Simulation summary

r²SCAN+rVV10 run on tetragonal WGe2 (space group I4/mmm), +2% biaxial strain in the (001) plane, other dimensions held finished: density of states N(E) averaged over approximately EF ± 0.2 eV = 0.190 states/eV per atom, ⟨vF⟩ = 4.387 10⁵ m/s, E(ε) − E(0) = 17.22 meV/atom, average in-plane stress (tensile positive) = 8.833 GPa
hybrid DFT (HSE06) run on tetragonal BeAg2GeSe4 (space group I-42m) finished: formation energy from the elements = -0.39 eV per atom
hybrid DFT (HSE06) run on orthorhombic PbCd3Se3Te (space group Pmm2), +3% biaxial strain in the (010) plane, other dimensions held finished: calculated minimum direct band gap = 2.127 eV
SCAN run on tetragonal PtAg2 (space group I4/mmm) finished: density of states N(E) averaged over approximately EF ± 0.2 eV = 0.357 states/eV per atom, ⟨vF⟩ = 9.324 10⁵ m/s
hybrid DFT (HSE06) run on monoclinic Ru4CuPtAl6 (space group C2/m) finished: density of states N(E) averaged over approximately EF ± 0.4 eV = 0.139 states/eV per atom, max. Γ phonon freq. (computed cell) = 371.9 cm⁻¹
DFT (r2SCAN) run on tetragonal NbRuPtAl (space group I-4m2) finished: density of states N(E) averaged over approximately EF ± 0.2 eV = 0.288 states/eV per atom, ⟨vF⟩ = 3.479 10⁵ m/s
DFT-PBEsol run on monoclinic CrAs2 (space group C2/m), +4.5% uniaxial strain along [001] finished: density of states N(E) averaged over approximately EF ± 0.2 eV = 0.367 states/eV per atom, E(ε) − E(0) = 20.34 meV/atom, uniaxial stress (tension positive) = 9.788 GPa
DFT-PBEsol run on BaCdBiH (space group P3m1) finished: Debye temperature derived from elastic moduli = 200.7 K
DFT (r2SCAN) run on Cd3Zn3S5Se (space group P3m1) (remark: without LO-TO splitting) finished: maximum zone-center phonon frequency (no LO-TO splitting) = 336 cm⁻¹
DFT (r2SCAN) run on monoclinic Ca3WO6 (space group C2/m), -1.5% uniaxial strain along [100] (remark: without LO-TO splitting) finished: maximum zone-center phonon frequency (no LO-TO splitting) = 829 cm⁻¹; vs experiment: unstrained Ca3WO6 (P21/c): highest zone-centre phonon = 810 cm⁻¹ (polycrystal, Raman)
SG4 run on orthorhombic ordered Mo0.5W0.5O3 (space group Cmm2) finished: average volume per atom = 14.0 Å³ per atom
DFT-PBEsol run on Ni7Cu (space group Fm-3m), on the lattice of Pd7Cu finished: DOS spin polarization near EF = -82.03 %, maximum spin magnetic moment on a single atom = 0.765 Bohr magnetons
r²SCAN+SOC run on NiAs-type ScTe, +3% uniaxial strain along [11-20] finished: average volume per atom = 26.0 Å³ per atom
DFT-PBEsol run on monoclinic SiC3O8 (space group C2) (remark: doubtful: the cell and its end members may not have kept one structure) finished: alloy formation enthalpy from the P1 parent compounds SiO2 and CO2 = 19.89 meV/atom
DFT (LDA) run on tetragonal La5YAu4Cd2 (space group I4mm) finished: density of states N(E) averaged over approximately EF ± 0.4 eV = 0.979 states/eV per atom
HSE06+BSE run on rhombohedral ordered Cs0.5K0.5H (space group R3m) finished: Eb (lowest direct exciton) = 0.687 eV, spectral position of the lowest-energy bright exciton = 3.005 eV, refractive index n at 589 nm with electron-hole interaction = 2.072